Calculated properties

* AgIn₃As₂S₂ (P4̄m2): HSE a 4.221 angstrom, length of lattice vector c 11.96 angstrom, density ρ 5.191 g/cm^3, average nearest-neighbour interatomic distance 2.568 angstrom, shortest In–neighbor distance in the first coordination shell 2.525 angstrom, longest In–neighbour distance in the first coordination sphere 2.622 angstrom
* Cu₂As (P4/nmm): r²SCAN a 3.779 angstrom, length of lattice vector c 5.873 angstrom, density ρ 8.000 g/cm^3, average nearest-neighbour interatomic distance 2.460 angstrom; vs measured: a = 3.788, c = 5.942 Å (Cu2Sb type)
* NbMoV₂C₂ (P4mm): r²SCAN a 3.130 angstrom, length of lattice vector c 7.240 angstrom, density ρ 7.367 g/cm^3, average nearest-neighbour interatomic distance 2.032 angstrom, ⟨d_NN⟩ for V 1.971 angstrom
* LaPtAs (I4₁md): r²SCAN a 4.242 angstrom, length of lattice vector c 15.16 angstrom, density ρ 9.953 g/cm^3, average nearest-neighbour interatomic distance 2.734 angstrom
* B₂NP (Pmn2₁), under uniaxial strain of -2.25% in the [010] direction: r²SCAN a 2.894 angstrom, b lattice parameter 4.950 angstrom, length of lattice vector c 4.753 angstrom, density ρ 3.248 g/cm^3, average nearest-neighbour interatomic distance 1.669 angstrom, shortest N–neighbor distance in the first coordination shell 1.562 angstrom
* Ba₂CN₂BrI (Cm), 6 GPa: r²SCAN a 10.60 angstrom, b lattice parameter 4.638 angstrom, length of lattice vector c 7.086 angstrom, density ρ 5.003 g/cm^3, average nearest-neighbour interatomic distance 2.221 angstrom, shortest Br–neighbor distance in the first coordination shell 3.263 angstrom
* Ta₃Mo (P4/nmm): r²SCAN a 3.248 angstrom, length of lattice vector c 13.15 angstrom, density ρ 15.30 g/cm^3, average nearest-neighbour interatomic distance 2.792 angstrom
* Hf₄IrAu (P4/mmm): r²SCAN a 3.243 angstrom, length of lattice vector c 11.13 angstrom, density ρ 15.64 g/cm^3, average nearest-neighbour interatomic distance 2.896 angstrom, shortest Au–neighbor distance in the first coordination shell 2.959 angstrom, longest Au–neighbour distance in the first coordination sphere 3.243 angstrom
* FePd₂Cu (P4/mmm), under uniaxial strain of +1.5% in the [001] direction: r²SCAN a 2.748 angstrom, length of lattice vector c 7.176 angstrom, density ρ 10.18 g/cm^3, average nearest-neighbour interatomic distance 2.643 angstrom, shortest Cu–neighbor distance in the first coordination shell 2.641 angstrom, longest Cu–neighbour distance in the first coordination sphere 2.748 angstrom
* CaZnSn (P63mc), at 0.5 GPa: r²SCAN a 4.633 angstrom, length of lattice vector c 7.543 angstrom, density ρ 5.310 g/cm^3, average nearest-neighbour interatomic distance 2.851 angstrom, shortest Sn–neighbor distance in the first coordination shell 2.762 angstrom, longest Sn–neighbour distance in the first coordination sphere 3.408 angstrom; vs measured: CaZnSn (P63mc) at ambient pressure: a = 4.655, c = 7.628 Å (diffraction)
* WZ InP: r²SCAN a 4.168 angstrom, length of lattice vector c 6.843 angstrom, density ρ 4.704 g/cm^3, average nearest-neighbour interatomic distance 2.555 angstrom, shortest P–neighbor distance in the first coordination shell 2.555 angstrom, longest P–neighbour distance in the first coordination sphere 2.563 angstrom; vs measured: InP (P63mc): a = 4.142, c = 6.801 Å (nanostructure, X-ray diffraction); InP (cubic -43m, F-43m): density 4787 kg/m³
* RaPdO3 (P63mc): r²SCAN a 5.857 angstrom, length of lattice vector c 5.323 angstrom, density ρ 7.991 g/cm^3, average nearest-neighbour interatomic distance 2.189 angstrom, average distance d_avg from Ra to the 9 nearest atoms 2.943 angstrom
* Cd3S2Se (Pmn21): r²SCAN a 4.215 angstrom, b lattice parameter 12.67 angstrom, length of lattice vector c 5.951 angstrom, density ρ 5.020 g/cm^3, average nearest-neighbour interatomic distance 2.562 angstrom
* ordered FeAl₁.₅Ga₀.₅ (C2): r²SCAN a 4.583 angstrom, b lattice parameter 7.735 angstrom, length of lattice vector c 4.819 angstrom, density ρ 5.784 g/cm^3, average nearest-neighbour interatomic distance 2.483 angstrom, β (conventional cell) 118.1 deg
* HfSe₂ (Pnma): GGA-PBEsol a 7.192 angstrom, b lattice parameter 3.862 angstrom, length of lattice vector c 8.613 angstrom, density ρ 9.342 g/cm^3, average nearest-neighbour interatomic distance 2.741 angstrom; vs measured: HfSe2 (P-3m1): density 7.46 g/cm³
* MoN (P6₃/mmc), under uniaxial strain of +0.5% in the [0001] direction: r²SCAN a 2.842 angstrom, length of lattice vector c 11.45 angstrom, density ρ 9.120 g/cm^3, average nearest-neighbour interatomic distance 2.158 angstrom, shortest Mo–neighbor distance in the first coordination shell 2.139 angstrom, longest Mo–neighbour distance in the first coordination sphere 2.217 angstrom; vs measured: unstrained MoN (hexagonal): density 9.2 g/cm³ (298 K)